{"formula": "monoclinic Mo₃La₂O₁₂", "sg": "C2/c", "xc": "r²SCAN+U", "V/N [A^3/atom]": 15.2, "experimental value": "volume = 15.21 Å³/atom (diffraction)"}
{"formula": "Mn2FeAl", "sg": "Pmma", "xc": "r2SCAN", "V/N [A^3/atom]": 13.3}
{"formula": "orthorhombic FeHfSi", "sg": "Pnma", "xc": "r2SCAN", "V/N [A^3/atom]": 14.9}
{"formula": "tetragonal AlGa₂V", "sg": "I4/mmm", "xc": "r²SCAN+rVV10", "V/N [A^3/atom]": 14.1}
{"formula": "rhombohedral Ba₆CaZrB₆O₁₈", "sg": "R3̄", "xc": "r²SCAN+rVV10", "V/N [A^3/atom]": 14.0}
{"formula": "tetragonal Ga₄Co₈Sc₁₈GeSi", "sg": "P4/mmm", "xc": "r2SCAN", "V/N [A^3/atom]": 17.9}
{"formula": "CsTaAs2", "sg": "I-42d", "xc": "r²SCAN+rVV10", "V/N [A^3/atom]": 36.9}
{"formula": "orthorhombic TiHfO₄", "sg": "P2₁2₁2", "xc": "HSE06", "V/N [A^3/atom]": 11.2}
{"formula": "tetragonal Cr₂Ti", "sg": "P4/nmm", "xc": "r2SCAN", "V/N [A^3/atom]": 14.4, "experimental value": "Cr2Ti (P63/mmc): volume = 14.05 Å³/atom (diffraction)"}
{"formula": "monoclinic Bi₆Pb₃Ca₃Te₁₆", "sg": "C2/m", "xc": "r²SCAN+rVV10", "V/N [A^3/atom]": 34.6}
{"formula": "tetragonal GaCsTe₂", "sg": "I4/mcm", "xc": "r²SCAN+rVV10", "V/N [A^3/atom]": 36.5, "experimental value": "GaCsTe2 (C2/c): volume = 38.40 Å³/atom (diffraction)"}
{"formula": "Sc3TaC3", "sg": "R3m", "xc": "r²SCAN+rVV10", "V/N [A^3/atom]": 14.1}